We ran optB88-vdW on orthorhombic ordered ZnGa0.5Al0.5 in #51 (remark: doubtful: it includes the strain energy of another functional's geometry) and found that its E_form is 0.1 eV atom⁻¹.
When orthorhombic Al3Hf2Zn3 in #47 is calculated with PBEsol, the E_form is -0.4 eV atom⁻¹. In the lab, Al3Hf2Zn3 (alloy, Pm-3m) shows a formation enthalpy of -360.8 kJ/mol (300 K, direct drop calorimetry).
When orthorhombic Nb3W in #71 is calculated with RPA@r2SCAN, the E_form is 0.0 eV atom⁻¹.
When trigonal Al2Au3Ca2Pd in #156 is calculated with MACE-MPA-0 (machine-learned potential), the E_form is -0.7 eV atom⁻¹.